DFT results

Ti2RuZn (P4/mmm, No. 123) by HSE06 hybrid DFT (remark: without LO-TO splitting) -> highest zone-center phonon frequency 317 cm-1
In2O3 (Pbcn), -0.75% uniaxial strain along [010] by r2SCAN meta-GGA (remark: without LO-TO splitting) -> highest zone-center phonon frequency 621 cm-1; vs measured: In2O3 (Ia-3): highest zone-centre phonon 636 cm⁻¹ (at 10 K, by Raman spectroscopy, on a single crystal)
ordered Ga0.5Al0.5N (P4/mmm, No. 123), +1.5% uniaxial strain along [100] by DFT (PBEsol) (remark: without LO-TO splitting) -> highest zone-center phonon frequency 651 cm-1
LiSO3F (C2/m, No. 12), -1.5% biaxial strain in the (001) plane by HSE06+D3(BJ) (remark: without LO-TO splitting) -> highest zone-center phonon frequency 1371 cm-1
hexagonal La2O3 (P-3m1, No. 164) by r2SCAN meta-GGA (remark: without LO-TO splitting) -> highest zone-center phonon frequency 441 cm-1; vs measured: highest zone-centre phonon 408 cm⁻¹ (single crystal, Raman spectroscopy)
Rh2AuAl (P4/mmm, No. 123) by HSE06 hybrid DFT (remark: without LO-TO splitting) -> highest zone-center phonon frequency 250 cm-1
Ta3Au2 (I4/mmm, No. 139) by EAM (force field) (remark: doubtful: it relaxed to a cell whose proportions differ from the given one's by over 8%; without LO-TO splitting) -> highest zone-center phonon frequency 139 cm-1
GdScO3 (Pnma), -3% uniaxial strain along [001] by DFT (PBEsol) (remark: without LO-TO splitting) -> highest zone-center phonon frequency 663 cm-1; vs measured: unstrained GdScO3 (Pnma): highest zone-centre phonon 669 cm⁻¹ (single crystal, polarized Raman scattering at room temperature)
AlGa3N3P (Cm, No. 8) by r2SCAN meta-GGA (remark: without LO-TO splitting) -> highest zone-center phonon frequency 606 cm-1
SrClBr (R-3m) by DFT (PBEsol) (remark: without LO-TO splitting) -> highest zone-center phonon frequency 173 cm-1
Ir2Si3 (P63/mmc, No. 194) by PET-OMat-S (machine-learned potential) (remark: without LO-TO splitting) -> highest zone-center phonon frequency 367 cm-1
Sr2PCl (R-3m, No. 166) by DFT (PBEsol) (remark: without LO-TO splitting) -> highest zone-center phonon frequency 243 cm-1
Nb4CuGa (I422, No. 97) by HISS (remark: without LO-TO splitting) -> highest zone-center phonon frequency 294 cm-1
AgCuCdSiSe4 (I-4, No. 82) by DFT (PBEsol) (remark: without LO-TO splitting) -> highest zone-center phonon frequency 394 cm-1
Al7P6Sb (R3m, No. 160) by SevenNet-l3i5 (machine-learned potential) (remark: without LO-TO splitting) -> highest zone-center phonon frequency 412 cm-1
wurtzite MgSe (P63mc, No. 186), -0.75% biaxial strain in the (11-20) plane by r2SCAN meta-GGA (remark: without LO-TO splitting) -> highest zone-center phonon frequency 297 cm-1
CuAu-ordered CuInS2 (P-4m2, No. 115), +1.5% biaxial strain in the (110) plane by DFT (PBEsol) (remark: without LO-TO splitting) -> highest zone-center phonon frequency 301 cm-1; vs measured: unstrained CuInS2 (I-42d): highest zone-centre phonon 328 cm⁻¹ (infrared spectroscopy)
Ti2Mo2SSe7 (P3m1) by r2SCAN+rVV10 (remark: without LO-TO splitting) -> highest zone-center phonon frequency 415 cm-1
Mg5CdO6 (P2/m) by DFT (PBEsol) (remark: without LO-TO splitting) -> highest zone-center phonon frequency 621 cm-1
SnGe5S2Te4 (Cm, No. 8) by PET-OMAD-S (machine-learned potential) (remark: without LO-TO splitting) -> highest zone-center phonon frequency 206 cm-1
CaScCu2Pb2 (P-3m1, No. 164) by SevenNet-0 (machine-learned potential) (remark: without LO-TO splitting) -> highest zone-center phonon frequency 169 cm-1
SiH3I (Pmn21, No. 31), at 1.5 GPa by DFT-LDA (remark: without LO-TO splitting) -> highest zone-center phonon frequency 2141 cm-1
half-Heusler TiPtGe (F-43m), +1.5% uniaxial strain along [110] by DFT (PBEsol) (remark: without LO-TO splitting) -> highest zone-center phonon frequency 248 cm-1
Cr4Zn (I4/m) by HSE06 hybrid DFT (remark: without LO-TO splitting) -> highest zone-center phonon frequency 342 cm-1